Simulation summary

In2O, sheet | r2SCAN+D3(BJ) | formation energy -0.72 eV per atom
MgCdS2 (I-42d) | SOGGA | electron effective mass 0.21 electron masses
hexagonal TiPtIn (P6$_{3}$/mmc, #194) | r2SCAN meta-GGA | formation energy -0.66 eV per atom
cubic BaZrO$_{3}$ (Pm$\bar{3}$m, #221) | r2SCAN meta-GGA | volume 14.9 Å³ per atom; vs experiment: volume 14.73 Å³/atom (diffraction)
monoclinic Hg$_{3}$S$_{2}$Se (Cc, #9) | PET-MAD-S 1.6 (machine-learned potential) | volume 27.3 Å³ per atom
trigonal AgAuAl$_{2}$S$_{4}$ (P3m1, #156), 3 + 3 superlattice | HSE06 hybrid DFT | density 5.537 g/cm³ | mean distance to the nearest neighbour 2.392 Å | lattice constant a 3.511 Å | lattice constant c 41.05 Å | mean distance from Ag to its 4 nearest neighbours 2.650 Å | mean distance from Au to its 4 nearest neighbours 2.645 Å
hexagonal HfS$_{2}$ (P6$_{3}$/mmc, #194) | r2SCAN+D3(BJ) | volume 22.1 Å³ per atom
tetragonal Tb$_{2}$CuInC (P4/mmm, #123) | HSE12s | density of states within about 0.4 eV of the Fermi level 0.506 states/eV per atom | spin polarisation near the Fermi level 2.06 % | largest spin moment on one atom 6.064 μB
tetragonal Au$_{3}$InBi$_{2}$ (I4/mmm, #139) | HSE06 hybrid DFT | calculated band gap 0.00 eV
orthorhombic Ni$_{3}$HgAlGa (Pmmm, #47), 2 + 2 superlattice | DFT (PBEsol) | volume 12.9 Å³ per atom
CoGe2 (I4/mcm) | MS2 | density of states within about 0.4 eV of the Fermi level 0.427 states/eV per atom
monoclinic Bi$_{2}$TaNbO$_{8}$ (P2, #3), 1 + 1 superlattice | r2SCAN meta-GGA | density 8.523 g/cm³ | mean distance to the nearest neighbour 2.004 Å | lattice constant a 5.273 Å | lattice constant b 5.653 Å | lattice constant c 5.392 Å | β of the conventional cell 96.38 °
D019 WIr3 (P63/mmc) | r2SCAN meta-GGA | density of states within about 0.4 eV of the Fermi level 0.545 states/eV per atom
orthorhombic NiRuAl$_{3}$ (Cmmm, #65), 1 + 1 superlattice | HSE06 hybrid DFT | volume 13.1 Å³ per atom
orthorhombic MoWRhCo (Pmmm, #47), 2 + 2 superlattice | r2SCAN meta-GGA | density 13.41 g/cm³ | mean distance to the nearest neighbour 2.632 Å | lattice constant a 2.688 Å | lattice constant b 7.565 Å | lattice constant c 10.75 Å | mean distance from W to its 12 nearest neighbours 2.685 Å
tetragonal Li$_{2}$TaNbFe$_{2}$Sn$_{2}$ (P$\bar{4}$m2, #115), 1 + 1 superlattice | r2SCAN meta-GGA | volume 14.3 Å³ per atom